GGA-PBEsol gives GaPS2TeSe (P1) (remark: without LO-TO splitting) a highest-frequency Γ mode without LO–TO splitting of 498 cm⁻¹.
HSE predicts that CaAlAs (I4/mmm) has a DOS near EF (about ±0.2 eV) of 0.408 states/eV per atom.
vdW-DF3-opt2 predicts that CaGeTe2 (P4/mmm) has a reciprocal of the direction-averaged inverse hole effective mass of 0.128 m₀.
GGA-PBEsol predicts that SnHfSi2O8 (P2/m) has a transverse acoustic velocity vT in polycrystalline form of 4.465 km/s and a ΘD (elastic) of 686.0 K.
r2SCAN+D3(BJ)-ATM predicts that Cu2Al2TeSeS2 (P1) has an electron effective mass of 0.24 m₀.
r²SCAN gives HfZrRu2Sn2 (P-4m2) (remark: without LO-TO splitting) a highest-frequency Γ mode without LO–TO splitting of 182 cm⁻¹.
HSE gives La2CuGe (Fm-3m) a C44 of 27.70 GPa, a polycrystalline Poisson's ratio ν (Hill average) of 0.308, a longitudinal wave velocity of the polycrystalline aggregate of 3.754 km/s, a transverse acoustic velocity vT in polycrystalline form of 1.976 km/s and a ΘD (elastic) of 223.0 K.
r²SCAN predicts that Mg2CdZnO4 (P-4m2) (pressurized to 2 GPa) has a calculated band gap Eg of 1.85 eV.
LDA gives ordered PtSi0.5Ge1.5 (P3m1) a DOS near EF (about ±0.2 eV) of 0.406 states/eV per atom.
AM05 gives CaPdAl (P4/nmm) a calculated band gap Eg of 0.00 eV.
GGA-PBEsol gives NaSnGaF6 (P312) (remark: without LO-TO splitting) a highest-frequency Γ mode without LO–TO splitting of 501 cm⁻¹.
OFR2 gives V5Mo2 (I4/mmm) a calculated band gap Eg of 0.00 eV.
LDA gives ordered Sr0.75Ba0.25S (Cmmm) a reciprocal of the direction-averaged inverse hole effective mass of 0.473 m₀.
r²SCAN predicts that Y3Zr3Sb5As (Cm) has a DOS near EF (about ±0.4 eV) of 0.469 states/eV per atom, a frequency of the highest optical mode at Γ in the computed cell of 206.3 cm⁻¹ and an YZrSb2–YZrAs2 mixing energy (R-3m endmembers as reference) of 11.17 meV/atom.
GGA-PBEsol gives ThOsH6 (R-3m) (pressurized to 4 GPa) a calculated minimum direct energy gap of 2.372 eV.
SevenNet-0 (machine-learned potential) predicts that MnNi2 (C2/m) (remark: not the ground state) has a lowest ω_opt(Γ) (< 0 if imaginary) of 115.0 cm⁻¹.
HSE gives PtSi2 (Fm-3m) an atomic volume of 15.8 A^3/atom.
GGA-PBEsol gives Ti2MoGa (Fm-3m) an atomic volume of 15.2 A^3/atom.
HSE gives Zr2PdSb3 (P-4m2) ((001) plane strained biaxially by -1.5%) a DOS near EF (about ±0.2 eV) of 0.330 states/eV per atom, a strain-induced change in total energy of 6.229 meV/atom and an average in-plane stress (tensile positive) of -3.122 GPa.
GGA-PBEsol predicts that ordered ZnS0.6Te0.4 (C2) has an average ε∞ of 7.462 and a static refractive index n(0) averaged over directions of 2.732.
GGA-PBEsol predicts that AlN (F-43m) has an atomic volume of 10.5 A^3/atom. In the lab, AlN (P63mc) shows a volume of 10.43 Å³/atom (diffraction).
r²SCAN gives Sr2Mg2CdAgSn4 (C222) an E_f of -0.47 eV per atom.
r²SCAN gives PdIn2SnBi (P3m1) (on the lattice of CuIn2SnBi) a DOS near EF (about ±0.2 eV) of 0.422 states/eV per atom.
HSE predicts that tetra-auricupride (AuCu) (-0.8% axial strain in the [001] direction) (remark: doubtful) has a Fermi-surface average of vF of 12.98 10⁵ m/s.
r²SCAN predicts that Ba2TiSnO6 (Fm-3m) (pressurized to 1.5 GPa) has a lattice parameter a of 8.109 Å, a density of 6.693 g/cm^3, an average nearest-neighbour interatomic distance of 2.167 Å, a smallest first-neighbour distance of titanium of 1.980 Å, a longest Ti bond length in the first coordination shell of 1.980 Å and a relative change in volume ΔV/V0 of -0.861 %.
r²SCAN gives Co6N (P-31m) a magnetic moment of 1.64 μB/atom.
GGA-PBEsol gives CsKGa2S4 (I422) an E_f of -1.01 eV per atom.
r²SCAN predicts that Sc3HfTa2P6 (C2/m) has an atomic volume of 17.5 A^3/atom.
HSE gives EuAg5 (F-43m) a lowest ω_opt(Γ) (< 0 if imaginary) of 49.29 cm⁻¹.
HSE predicts that WRuPtNi (I-4m2) has an atomic volume of 13.6 A^3/atom.
HSEsol gives La2NiGa3 (Pmm2) a DOS near EF (about ±0.2 eV) of 0.509 states/eV per atom.
HSE predicts that BaMgSiSn2 (I-4m2) has a bulk modulus B0 of 42 GPa.